DFT results

[HSE06+D3(BJ)] trigonal Zr3S3Se2Te in P3m1, -1.6% equibiaxial strain in (0001): calculated band gap E_g = 0.00 eV
[revTPSS] CuAgZn2 in Fm-3m, on the lattice of PdAgZn2: density of states within about 0.2 eV of the Fermi energy = 0.245 states/eV per atom, average electron speed at the Fermi level = 13.86 10⁵ m/s
[PBEsol] hexagonal CrAu2 in P63/mmc (remark: not the ground state): formation enthalpy = 0.35 eV/atom
[r²SCAN] tetragonal HfTiZnIn in P4mm, +2.4% equibiaxial strain in (001): density of states within about 0.2 eV of the Fermi energy = 0.892 states/eV per atom, average electron speed at the Fermi level = 2.608 10⁵ m/s, strain energy = 5.883 meV atom⁻¹, mean in-plane stress σ_∥ (positive = tensile) = 1.815 GPa
[r²SCAN] trigonal GaGeO3 in P-31m, uniaxially strained by -2.4% along [11-20]: strain energy = 5.233 meV atom⁻¹, longitudinal stress in uniaxial tension (+) or compression (−) = -5.553 GPa
[optB86b-vdW] cubic Co3CuN in Pm-3m (remark: without LO-TO splitting): highest phonon wavenumber at q = 0 (without LO–TO splitting) = 625 1/cm
[rVV10] trigonal VSnS2Se2 in P-3m1, -1% equibiaxial strain in (0001): unit cell dimension a = 3.583 angstrom, unit cell dimension c = 11.98 angstrom, calculated density = 4.883 g/cm³, mean nearest-neighbour distance = 2.569 angstrom, shortest S–neighbor distance in the first coordination shell = 2.582 angstrom, distance from S to its farthest first-shell neighbor = 2.582 angstrom
[r2SCAN-L] monoclinic Ta2Se3 in P21/m, -3% equibiaxial strain in (010): volume = 19.8 A^3/atom
[HSE06] orthorhombic NbRuIrCo in Pmmm: density of states within about 0.2 eV of the Fermi energy = 0.465 states/eV per atom, average electron speed at the Fermi level = 5.935 10⁵ m/s, Hill-averaged shear modulus G_H = 177.8 GPa, VRH Young's modulus = 446.7 GPa, VRH Poisson's ratio = 0.256, v_L (polycrystal) = 6.304 km s⁻¹
[PET-OMAD-S (machine-learned potential)] monoclinic ordered Sc0.5Ga0.5N in P2/m: frequency of the lowest Γ-point optical mode (negative values denote imaginary frequencies) = 114.3 1/cm
[LDA] tetragonal germania, +2% strain along the [110] axis, no transverse cell relaxation: frequency of the lowest Γ-point optical mode (negative values denote imaginary frequencies) = 158.3 1/cm, average high-frequency dielectric constant = 4.398, long-wavelength index of refraction (isotropic average) = 2.097 [measured: unstrained GeO2 (P42/mnm): electronic permittivity 4.4 (along c); unstrained GeO2 (tetragonal, rutile, P42/mnm): refractive index 2.05]
[r²SCAN] cubic PtRu3 in Pm-3m: density of states within about 0.2 eV of the Fermi energy = 0.972 states/eV per atom, average electron speed at the Fermi level = 6.295 10⁵ m/s, direction-averaged Drude plasma frequency = 8.988 eV, ⟨ρλ⟩ (orientational average) = 4.098 10⁻¹⁶ Ω m²
[LDA] orthorhombic lead(II) oxide in Pnma, at p = 3 GPa: frequency of the lowest Γ-point optical mode (negative values denote imaginary frequencies) = 20.20 1/cm
[PET-MAD-S 1.6 (machine-learned potential)] rhombohedral Cs3TlF4 in R3m, +2% equibiaxial strain in (0001) (remark: without LO-TO splitting): highest phonon wavenumber at q = 0 (without LO–TO splitting) = 221 1/cm
[PBEsol] rhombohedral Ca2RuGa3 in R-3m: room-temperature resistivity = 47.9 μΩ·cm
[revPBE0] MgO in P3m1, +2.4% shear strain between [1-100] and [11-20]: calculated direct gap E_g,dir = 6.033 eV [measured: unstrained MgO (Fm-3m): band gap 7.8 eV (direct)]